Calculated properties

| Formula | Symmetry | Case | Method | Remark | top zone-centre optical mode [cm-1] | experiment |
|---|---|---|---|---|---|---|
| CoNiCu2 | Pmm2 | - | MACE-MPA-0 (machine-learned potential) | without LO-TO splitting | 251 | - |
| Y2NiSiS6 | P4/mmm | - | MACE-MPA-0 (machine-learned potential) | without LO-TO splitting | 339 | - |
| Li2S | Fm-3m | on the lattice of Li2Se | PBE | without LO-TO splitting | 310 | unstrained Li2S (Fm-3m): highest zone-centre phonon = 373 cm⁻¹ (powder, Raman spectroscopy) |
| cubic niobium nitride | - | - | rVV10 | without LO-TO splitting | 362 | - |
| hafnium silicon selenide | P4/nmm | under biaxial strain of +2% in the (001) plane | PBEsol | without LO-TO splitting | 333 | - |
| Ta2NbWO8 | P2/m | - | PET-MAD-S 1.6 (machine-learned potential) | without LO-TO splitting | 715 | - |
| GaAlN2 | R3m | +1.5% uniaxial strain along [11-20] | PBEsol | without LO-TO splitting | 704 | - |
| InGa4P2Sb3 | R3m | - | PET-OMat-S (machine-learned potential) | without LO-TO splitting | 332 | - |
| zinc-blende GaP | F-43m | - | LDA | without LO-TO splitting | 364 | highest zone-centre phonon = 367 cm⁻¹ (zinc blende, Raman spectroscopy) |
| magnesium arsenide | Pn-3m | +2.4% biaxial strain parallel to (001), zero out-of-plane strain | r²SCAN | without LO-TO splitting | 358 | - |
| SnTiO4 | I41md | on the lattice of GeTiO4 | PBE | without LO-TO splitting | 890 | - |
| Sb2Te3 | R-3m | -1.5% biaxial strain in the (0001) plane | LDA | without LO-TO splitting | 173 | unstrained Sb2Te3 (rhombohedral, R-3m): highest zone-centre phonon = 165 cm⁻¹ (Raman spectroscopy) |